First-principles data

Within r2SCAN+D3(BJ), CrIrTe (#63) is found to have a longest distance from Cr to its first shell of neighbours of 2.763 Å.
Li2MgY3S6 (#12) (strained +2.25% in shear between [001] and [010]) was studied in HSE, where its density of states within about 0.4 eV of the Fermi level equals 0.207 states/eV per atom.
Within HSE, PrVOSe2 (#12) (-0.5% (001) biaxial strain) is found to have a largest spin moment on one atom of 1.914 μB.
Within HSE, Si3Ge5 (#160) is found to have a calculated band gap of 0.98 eV.
Hf2MoMn3 (#166) was studied in SCAN (remark: doubtful: it includes the strain energy of another functional's geometry), where its formation energy equals -0.15 eV/atom.
Within r²SCAN, Pt5SnSb (P4/mmm) is found to have a formation energy of -0.34 eV/atom.
K2PuCl6 (#12) was studied in GGA-PBEsol, where its volume equals 30.0 Å³/atom. As measured, it has a volume of 31.14 Å³/atom (diffraction).
WCo3 (#187) was studied in HSE12s, where its density of states within about 0.2 eV of the Fermi level equals 0.529 states/eV per atom, its spin polarisation near the Fermi level equals -15.35 % and its largest spin moment on one atom equals 2.259 μB.
Within PET-OMat-S (machine-learned potential), HgZn5STe3Se2 (Pm) (remark: without LO-TO splitting) is found to have a highest zone-center phonon of 262 cm-1.
In2Al4PSb5 (Cm) (-1.2% biaxial strain in the (001) plane) was studied in HSE, where its calculated smallest direct gap equals 1.060 eV, its energy relative to the unstrained cell equals 2.934 meV/atom and its mean in-plane stress, positive in tension equals -1.519 GPa.
Ag2N2C2SO (#6) was studied in rev-vdW-DF2, where its hole mass (harmonic mean over directions) equals 0.815 m_e, its shear modulus (Hill average) equals 4.21 GPa, its Young's modulus (Hill average) equals 11.57 GPa, its Poisson's ratio (Hill average) equals 0.374 and its longitudinal speed of sound in a polycrystal equals 2.346 km/s.
Within HSE06+D3(BJ), C14H10N4O4 (P-1) (-2.4% uniaxial strain along [100]) is found to have a volume of 10.5 Å³/atom. In experiments on unstrained C14H10N4O4 (P-1), the volume is 10.53 Å³/atom (298 K, diffraction).
RhCoAl2 (#221) was studied in TASK, where its density of states within about 0.4 eV of the Fermi level equals 0.257 states/eV per atom, its spin polarisation near the Fermi level equals 39.41 % and its largest spin moment on one atom equals 0.602 μB.
BaSrCu3O5 (#12) (C2/m ordering, 80% unlike pairs) was studied in SevenNet-l3i5 (machine-learned potential), where its energy relative to the Amm2 order equals -1.786 meV/atom.
Within HISS, Ta3Ti2W3 (Immm) is found to have a density of states within about 0.2 eV of the Fermi level of 0.665 states/eV per atom.
C3H9ClSi (#11) (strained +3.6% in shear between [001] and [010]) was studied in HSE06+D3, where its calculated band gap equals 7.23 eV.